Computed values

[PET-OMAD-S (machine-learned potential)] MoV2 in Fd-3m, cubic: shear modulus (Hill average) = 67.23 GPa, Young's modulus (Hill average) = 182.5 GPa, elastic constant C11 = 311.4 GPa, elastic constant C12 = 163.4 GPa, elastic constant C44 = 63.05 GPa, Poisson's ratio (Hill average) = 0.357
[PET-OMat-S (machine-learned potential)] Ga3AlN2P2 in P3m1: shear modulus (Hill average) = 58.92 GPa, Young's modulus (Hill average) = 148.9 GPa, elastic constant C11 = 184.9 GPa, elastic constant C12 = 62.39 GPa, elastic constant C13 = 55.66 GPa, elastic constant C33 = 232.3 GPa
[PET-OMAD-S (machine-learned potential)] In5GaAs6 in Pm: shear modulus (Hill average) = 26.01 GPa, Young's modulus (Hill average) = 67.24 GPa
[r2SCAN+D3(BJ)] AlLaTe3 in P3m1, trigonal: shear modulus (Hill average) = 13.71 GPa, Young's modulus (Hill average) = 35.04 GPa, elastic constant C11 = 55.34 GPa, elastic constant C12 = 21.08 GPa, elastic constant C13 = 13.90 GPa
[PBE] cubic distrontium silicide in Fm-3m, cubic: shear modulus (Hill average) = 17.76 GPa, Young's modulus (Hill average) = 44.25 GPa, elastic constant C11 = 65.63 GPa, elastic constant C12 = 10.70 GPa, elastic constant C44 = 13.17 GPa
[PBEsol] cadmium dichloride in Pnnm, orthorhombic: shear modulus (Hill average) = 13.55 GPa, Young's modulus (Hill average) = 35.81 GPa, Poisson's ratio (Hill average) = 0.322, transverse speed of sound in a polycrystal = 1.805 km/s, elastic Debye temperature = 207.5 K
[PBEsol] WZ indium monophosphide: shear modulus (Hill average) = 32.20 GPa, Young's modulus (Hill average) = 83.33 GPa, elastic constant C11 = 113.8 GPa, elastic constant C12 = 49.39 GPa, elastic constant C13 = 37.04 GPa [experimental value: InP (F-43m): shear modulus 34.3 GPa (isotropic average of measured elastic constants); InP (zincblende, F-43m): Young's modulus 93.8 GPa (isotropic polycrystal average)]
[MACE-MPA-0 (machine-learned potential)] MgO4Te in Cmcm, orthorhombic: shear modulus (Hill average) = 33.93 GPa, Young's modulus (Hill average) = 83.88 GPa, Poisson's ratio (Hill average) = 0.236, longitudinal speed of sound in a polycrystal = 4.755 km/s, transverse speed of sound in a polycrystal = 2.795 km/s, elastic Debye temperature = 384.9 K
[SevenNet-0 (machine-learned potential)] BeF4NaRb in P63, hexagonal: shear modulus (Hill average) = 9.99 GPa, Young's modulus (Hill average) = 26.22 GPa, elastic constant C11 = 33.37 GPa, elastic constant C12 = 20.03 GPa, elastic constant C13 = 14.23 GPa, elastic constant C33 = 46.42 GPa
[PET-OMat-S (machine-learned potential)] PdS2SnTe2 in P2/m, monoclinic: shear modulus (Hill average) = 16.05 GPa, Young's modulus (Hill average) = 40.91 GPa, Poisson's ratio (Hill average) = 0.274, longitudinal speed of sound in a polycrystal = 2.949 km/s, transverse speed of sound in a polycrystal = 1.645 km/s, elastic Debye temperature = 185.5 K
[SevenNet-l3i5 (machine-learned potential)] Co3NiRuSi10 in Imm2, orthorhombic (remark: doubtful: it relaxed to a cell whose proportions differ from the given one's by over 8%): shear modulus (Hill average) = 28.02 GPa, Young's modulus (Hill average) = 79.59 GPa, Poisson's ratio (Hill average) = 0.420, longitudinal speed of sound in a polycrystal = 6.302 km/s, transverse speed of sound in a polycrystal = 2.339 km/s, elastic Debye temperature = 333.3 K
[PBEsol] zinc-blende ZnSe in F-43m: shear modulus (Hill average) = 28.78 GPa, Young's modulus (Hill average) = 75.25 GPa, elastic constant C11 = 88.93 GPa, elastic constant C12 = 53.04 GPa, elastic constant C44 = 39.51 GPa [experimental value: shear modulus 29 GPa (polycrystal, 298 K), Young's modulus 67 GPa (polycrystal, standard CVD), C11 90 GPa (zincblende, 298 K), C12 46.2 GPa, C44 39.2 GPa (zinc blende)]
[MACE-MPA-0 (machine-learned potential)] CuNiSn2 in P3m1, trigonal: shear modulus (Hill average) = 34.76 GPa, Young's modulus (Hill average) = 91.96 GPa, elastic constant C11 = 124.0 GPa, elastic constant C12 = 78.36 GPa, elastic constant C13 = 56.55 GPa, elastic constant C33 = 146.5 GPa
[PET-OMAD-S (machine-learned potential)] LiZn2 in P6/mmm: shear modulus (Hill average) = 30.87 GPa, Young's modulus (Hill average) = 79.14 GPa, elastic constant C11 = 136.2 GPa, elastic constant C12 = 34.12 GPa, elastic constant C13 = 23.02 GPa, elastic constant C33 = 114.8 GPa
[SevenNet-0 (machine-learned potential)] AlCuSSe in Cc, monoclinic: shear modulus (Hill average) = 25.64 GPa, Young's modulus (Hill average) = 68.37 GPa
[MACE-MPA-0 (machine-learned potential)] RhCuAl in P3m1: shear modulus (Hill average) = 55.06 GPa, Young's modulus (Hill average) = 145.7 GPa, elastic constant C11 = 208.4 GPa, elastic constant C12 = 90.06 GPa, elastic constant C13 = 94.77 GPa, elastic constant C33 = 265.5 GPa
[MACE-MPA-0 (machine-learned potential)] cesium hexaiodostannate(IV) double perovskite: shear modulus (Hill average) = 3.33 GPa, Young's modulus (Hill average) = 8.91 GPa, elastic constant C11 = 11.93 GPa, elastic constant C12 = 7.71 GPa, elastic constant C44 = 4.53 GPa, Poisson's ratio (Hill average) = 0.337
[MACE-MPA-0+D3(BJ) (machine-learned potential)] CdO6Rb2SSe in R-3m, rhombohedral, ordered, space group R-3m, 100% unlike pairs: shear modulus (Hill average) = 19.89 GPa, Young's modulus (Hill average) = 52.01 GPa, highest zone-centre vibration of the computed cell = 859.1 cm⁻¹, energy relative to the R3m order = 1.107 meV/atom, Poisson's ratio (Hill average) = 0.307, longitudinal speed of sound in a polycrystal = 4.053 km/s
[MACE-MPA-0 (machine-learned potential)] ordered Si0.5Ge0.5 in R-3m, rhombohedral: shear modulus (Hill average) = 47.05 GPa, Young's modulus (Hill average) = 117.6 GPa, elastic constant C11 = 148.9 GPa, elastic constant C12 = 48.33 GPa, elastic constant C13 = 36.57 GPa, elastic constant C33 = 165.4 GPa
[PET-OMat-S (machine-learned potential)] GeNiPtSi in P4mm, tetragonal: shear modulus (Hill average) = 48.69 GPa, Young's modulus (Hill average) = 131.7 GPa, elastic constant C11 = 168.2 GPa, elastic constant C12 = 138.8 GPa, elastic constant C13 = 113.5 GPa, elastic constant C33 = 291.8 GPa
[PBEsol] Ba2O6PbSn in Fm-3m, cubic: shear modulus (Hill average) = 79.38 GPa, Young's modulus (Hill average) = 198.2 GPa, elastic constant C11 = 253.9 GPa, elastic constant C12 = 70.06 GPa, elastic constant C44 = 71.96 GPa, Poisson's ratio (Hill average) = 0.248
[EAM (force field)] Fe4Ni7Pt5 in P-4m2, tetragonal: shear modulus (Hill average) = 54.38 GPa, Young's modulus (Hill average) = 149.1 GPa, elastic constant C11 = 226.0 GPa, elastic constant C12 = 174.1 GPa, elastic constant C13 = 175.6 GPa, elastic constant C33 = 225.6 GPa
[PBEsol] Cu2AlGaO4 in P-3m1: shear modulus (Hill average) = 70.64 GPa, Young's modulus (Hill average) = 186.7 GPa, elastic constant C11 = 267.8 GPa, elastic constant C12 = 82.47 GPa, elastic constant C13 = 102.4 GPa
[PET-MAD-S 1.6 (machine-learned potential)] InGaSb2 in P3m1: shear modulus (Hill average) = 24.47 GPa, Young's modulus (Hill average) = 62.03 GPa, elastic constant C11 = 79.37 GPa, elastic constant C12 = 30.15 GPa, elastic constant C13 = 21.41 GPa, elastic constant C33 = 95.59 GPa